Simulation summary

Calculations on orthorhombic Ag3Au3Sn2 in Pmm2 ((1,1) superlattice) with PET-MAD-S 1.6 (machine-learned potential) yield a mean atomic volume of 19 Å^3/atom. With DFT (PBEsol), we obtain for orthorhombic MoCrNi in Imma a mean atomic volume of 12 Å^3/atom. Calculations on rhombohedral Nb2Ta2Co6AgIr in R3m ((1,1) superlattice) with HSE06 hybrid DFT yield a mean atomic volume of 14 Å^3/atom. With DFT-LDA, we obtain for TlInSn2Bi2 in Pm (1 + 1 superlattice) a mean atomic volume of 28 Å^3/atom. With DFT (PBEsol), we obtain for monoclinic ordered Mo0.5W0.5Si0.5Ge1.5 in Cm ((2,2) superlattice) a mean atomic volume of 14 Å^3/atom. With SCAN, we obtain for cubic W3Pb in Pm-3n a mean atomic volume of 17 Å^3/atom. Calculations on hexagonal MgPtGa in P63/mmc with PET-OMat-S (machine-learned potential) yield a mean atomic volume of 17 Å^3/atom. Calculations on tetragonal WFePt2 in P4/mmm with mBEEF yield a mean atomic volume of 14 Å^3/atom. Calculations on orthorhombic ordered Ag2In0.5Ga0.5 in Amm2 ((1,1) superlattice) with r2SCAN meta-GGA yield a mean atomic volume of 18 Å^3/atom. Calculations on NaSbSe2 in R-3m with DFT (PBEsol) yield a mean atomic volume of 25 Å^3/atom. With DFT (PBEsol), we obtain for tetragonal MoRh2Al3 in P4/mmm a mean atomic volume of 14 Å^3/atom. Calculations on rhombohedral ZnCN2 in R-3m with PET-MAD-S 1.6 (machine-learned potential) yield a mean atomic volume of 11 Å^3/atom. Experimentally, ZnCN2 (I-42d) has a volume of 13.16 Å³/atom (293 K, diffraction).